Calculated properties

## a-Se-Te-As (30 at.% Te and 17 at.% As, balance Se)
r²SCAN with HSE06's shift results
computed Tauc optical gap: 1.170 eV
refractive index at 1550 nm: 3.161

## Pt2AuIn2 (space group Immm, no. 71), gold-197 Mössbauer spectra
r²SCAN results
Mössbauer quadrupole splitting of gold: 2.89 mm/s
zz component of the Au electric-field-gradient tensor in its principal axis system: 27.0 ×10²¹ V/m²
EFG asymmetry parameter η at the Au site: 0.22

## orthorhombic Y2W3O12 (space group Pbcn), W on Y's site
r²SCAN with HSE06 band edges results
remark: further charges may be stable
ZPL energy for electron capture by the +2 charge state: 3.12 eV
reorganisation energy λ for electron capture by a centre of charge +2: 0.66 eV
⟨ħω⟩ (e⁻ capture, initial q = +2): 102 meV
emission maximum assuming radiative electron capture by a center of charge +2: 2.46 eV
FWHM at room temperature of the luminescence from electron capture by a centre of charge +2: 0.62 eV

## Ca6Au2NS (space group P21/c), 197Au Mössbauer spectrum
r²SCAN+rVV10 results
Mössbauer quadrupole splitting of gold: 1.48 mm/s
zz component of the Au electric-field-gradient tensor in its principal axis system: 12.3 ×10²¹ V/m²
EFG asymmetry parameter η at the Au site: 0.93

## BaV2O5(SeO3) (space group Pnma), on the r2SCAN structure
G0W0@r²SCAN, plus r²SCAN's shift by spin-orbit coupling results
computed Eg: 3.45 eV
observed: band gap = 2.13 eV (powder, UV-vis diffuse reflectance)

## MnFe2Sb2(PO4)6 (space group R-3), at 300 K
r²SCAN+U results
heat-capacity-weighted phonon–phonon linewidth in per cent of frequency: 4.1

## MgAu2Bi (space group P4/mmm, no. 123), gold-197 Mössbauer spectra
r²SCAN results
Mössbauer quadrupole splitting of gold: -1.44 mm/s
zz component of the Au electric-field-gradient tensor in its principal axis system: -13.6 ×10²¹ V/m²
EFG asymmetry parameter η at the Au site: 0.00

## RbKCrO3 (space group P-1, no. 2)
r²SCAN+SOC results
orbital moment per Cr atom for M ∥ [0.08 −0.83 1]: -0.028 μB
orbital moment per Cr atom for M ∥ [1 −0.77 −0.50]: -0.027 μB

## K-terminated KMgF3(001) (cubic perovskite type)/Ir(001) interface
r²SCAN+rVV10 results
equilibrium interface separation deq: 3.06 Å

## Pt5Ge (space group C2/m, no. 12)
r²SCAN results
lowest unscreened intraband plasma energy over electric-field directions: 2.92 eV

## TeSeO4 (space group Cc), neutral Se vacancy, Se-rich
r²SCAN results
energy of formation: 3.45 eV

## La2IrAuGa (space group P21/m)
r²SCAN results
abs(CQ) for Au: 284 MHz
highest nuclear quadrupole resonance frequency of gold: 142 MHz

## Sr4Pt3Au (space group Pmm2, no. 25)
r²SCAN results
zz component of the Au electric-field-gradient tensor in its principal axis system: 20.7 ×10²¹ V/m²
EFG asymmetry parameter η at the Au site: 0.39
abs(CQ) for Au: 274 MHz
highest nuclear quadrupole resonance frequency of gold: 141 MHz

## Li4RhIrO6 (space group C2, no. 5), iridium-193 Mössbauer spectra
r²SCAN results
Mössbauer quadrupole splitting of iridium: 4.35 mm/s
zz component of the Ir electric-field-gradient tensor in its principal axis system: 28.1 ×10²¹ V/m²
EFG asymmetry parameter η at the Ir site: 0.17

## Nb6PtC4 (space group Cmcm, no. 63)
r²SCAN results
zz component of the Pt electric-field-gradient tensor in its principal axis system: 20.6 ×10²¹ V/m²
EFG asymmetry parameter η at the Pt site: 0.21

## Bi2MnRhO8 (space group Cmmm, no. 65)
r²SCAN results
elastic constant C66: 24.1 GPa